Formula; Space group; System; Method; Remark; Calculated band gap [eV]; lab value
V₆O₁₃; C2/m; -; r2SCAN+U; -; 0.0; V6O13 (phase not stated): band gap = 0.12 eV (100 K, insulating phase, approximate, angle-integrated photoemission gap, soft X-ray photoemission)
Sr2Bi2S5; Pnma; -; hybrid DFT (HSE06); -; 2.1; -
Sr₄PtO₆; R3̄c; -; hybrid DFT (HSE06); -; 4.0; -
CsLuCdTe3; Cmcm; -; r2SCAN+rVV10; -; 1.8; -
Sr₂Pd₃; Cmce; -; DFT (r2SCAN); -; 0.0; -
ilmenite-type CaSnO₃; -; -; TASK; -; 4.9; band gap = 4.4 eV (powder, optical absorption)
Ba₂TmGaSe₅; Cmc2₁; -; DFT (r2SCAN); 4f levels left out; 1.5; -
Ba₂GeTe₂Se₂; P2₁/m; -; r2SCAN+rVV10; -; 1.1; -
Zn(IO3)2·2H2O; P-1; -; r2SCAN+rVV10; -; 3.7; -
InGa3Se4; P3m1; -; hybrid DFT (HSE06); -; 1.6; -
B₂C₁₈O₄F₁₂; P2₁/c; -; DFT (r2SCAN); -; 1.4; -
PtCd₇Sb₁₆; I222; -; hybrid DFT (HSE06); -; 0.2; -
NASICON-type AgTi₂(PO₄)₃; -; without spin polarization; hybrid DFT (HSE06); -; 3.9; -
Ba₃Ti₃O₆(BO₃)₂; P6̄2m; -; hybrid DFT (HSE06); -; 3.7; -
tetragonal perovskite CsPbIBr₂; P4/mbm; -; r2SCAN+rVV10; -; 1.9; -
Zn₈HfGe₇Te₈O₄₈; P312; -; r2SCANh; -; 3.8; -
AgCuCdSnTe₄; I4̄; -; hybrid DFT (HSE06); -; 0.6; -
InGaS₃; Cmc2₁; -; HSE06+D3; -; 2.9; InGaS3 (P61): band gap = 2.73 eV (imaging spectroscopic ellipsometry)
MgHgSeS; R3m; -; G0W0 with spin-orbit coupling; -; 1.4; -
Ho₃ZnN; Pnma; -; hybrid DFT (HSE06); 4f levels left out; 0.0; -
NaScGe₂O₆; C2/c; -; hybrid DFT (HSE06); -; 5.6; -
Ga₂Al₄O₉; P3̄c1; -; an optimally tuned hybrid with spin-orbit coupling; -; 8.0; -
Ca₈Mn₈ZrSi₇O₃₂; Cm; -; hybrid DFT (HSE06); -; 4.1; -
CaSc₄O₆; Cmcm; -; DFT (r2SCAN); -; 0.0; -
Sc17Ir6VO36; P1; -; hybrid DFT (HSE06); -; 3.2; -
Fe₁₅Pt₄₀As; P1; -; DFT (r2SCAN); -; 0.0; -
Mg₈NiAl₁₅O₃₂; R3̄m; -; hybrid DFT (HSE06); -; 2.4; -
BaS₃; P2₁2₁2; -; hybrid DFT (HSE06); -; 2.0; BaS3 (P-421m): band gap = 2.6 eV (film, 295 K, optical transmission)
YbCl₂; Pbca; -; DD-RSH-CAM with spin-orbit coupling; -; 6.8; -
In₄Se₃S₂; P2₁/m; -; HSEsol; -; 1.0; -
Sc₂Zr₄N₃; P4₂/mnm; -; DFT (r2SCAN); -; 0.0; -
FeSbTe; P2₁/c; -; hybrid DFT (HSE06); -; 0.0; -